Calculated properties

We ran MEAM (force field) on L12 Ni3Pt (-1% biaxial strain parallel to (110)) (remark: without LO-TO splitting) and found that its top zone-centre optical mode is 286 1/cm. When Be3CdS2Te2 in Pm is calculated with PBEsol (remark: without LO-TO splitting), the top zone-centre optical mode is 578 1/cm. When ordered Sn0.25Ge0.625Si0.125 in P3m1 is calculated with optPBE-vdW (remark: without LO-TO splitting), the top zone-centre optical mode is 356 1/cm. When CaGe2PdRh in I-4m2 is calculated with PBEsol (remark: without LO-TO splitting), the top zone-centre optical mode is 250 1/cm. We ran PBEsol on GaO4ScZn in R3m (remark: without LO-TO splitting) and found that its top zone-centre optical mode is 647 1/cm. We ran HSE06+D3 on ordered In0.5Al0.5Cl3 in C2 (+1% biaxial strain parallel to (001)) (remark: without LO-TO splitting) and found that its top zone-centre optical mode is 374 1/cm. When AuCo2Zr2 in Immm is calculated with r2SCAN (remark: doubtful: the cells may be in different spin or electronic states, so their differences needn't come from the stated change; without LO-TO splitting), the top zone-centre optical mode is 313 1/cm. We ran r2SCAN on wurtzite beryllium sulphide in P63mc (+0.75% biaxial strain parallel to (11-20)) (remark: without LO-TO splitting) and found that its top zone-centre optical mode is 596 1/cm. When CrCu2Pd in P4/mmm (lattice fixed to that of CrPt2Pd) is calculated with PBEsol (remark: without LO-TO splitting), the top zone-centre optical mode is 203 1/cm. When Al3As2P in P3m1 is calculated with r2SCAN (remark: without LO-TO splitting), the top zone-centre optical mode is 435 1/cm. We ran PBEsol on C3Ga4 in R-3m (+1.6% biaxial strain parallel to (0001)) (remark: without LO-TO splitting) and found that its top zone-centre optical mode is 677 1/cm. When H4PdPtRb4 in Cmmm is calculated with PBEsol (remark: without LO-TO splitting), the top zone-centre optical mode is 1965 1/cm. When MoN4Zn3 in I-42m is calculated with PBEsol (remark: without LO-TO splitting), the top zone-centre optical mode is 835 1/cm. When chalcopyrite magnesium silicon phosphide (uniaxially strained by -1% along [110]) is calculated with PBEsol (remark: without LO-TO splitting), the top zone-centre optical mode is 480 1/cm. We ran LDA on KSnH in Ama2 (-3% biaxial strain in the (001) plane) (remark: doubtful: it relaxed to a cell whose proportions differ from the given one's by over 8%; without LO-TO splitting) and found that its top zone-centre optical mode is 1512 1/cm. We ran LDA on H6Rb2Si in Fm-3m (lattice fixed to that of Cs2SiH6) (remark: without LO-TO splitting) and found that its top zone-centre optical mode is 1710 1/cm. As measured, unstrained H6Rb2Si (Fm-3m) has a highest zone-centre phonon of 1742 cm⁻¹ (powder, Raman). We ran GFN1-xTB (tight binding) on Ga2AlBP4 in R3m (remark: without LO-TO splitting) and found that its top zone-centre optical mode is 645 1/cm. When ordered Mg0.25Cd0.5Zn0.25Se in P-42m is calculated with r2SCAN (remark: without LO-TO splitting), the top zone-centre optical mode is 284 1/cm. When CoLaSi in I41md is calculated with MACE-MPA-0 (machine-learned potential) (remark: without LO-TO splitting), the top zone-centre optical mode is 295 1/cm. When ordered Al0.75In0.25P0.25As0.25Sb0.5 in Amm2 (lattice fixed to that of Al3GaPAsSb2) is calculated with r2SCAN (remark: without LO-TO splitting), the top zone-centre optical mode is 412 1/cm. When BrCl3Cs2Sn in I4mm is calculated with LDA (remark: without LO-TO splitting), the top zone-centre optical mode is 185 1/cm. We ran PBEsol on AlMoPtW in F-43m (remark: without LO-TO splitting) and found that its top zone-centre optical mode is 295 1/cm. We ran PET-OMAD-S (machine-learned potential) on c-boron nitride (remark: without LO-TO splitting) and found that its top zone-centre optical mode is 1026 1/cm. As measured, it has a highest zone-centre phonon of 1055 cm⁻¹ (zinc blende, UV Raman). When SrCuP in F-43m is calculated with MACE-MPA-0+D3(BJ) (machine-learned potential) (remark: without LO-TO splitting), the top zone-centre optical mode is 268 1/cm.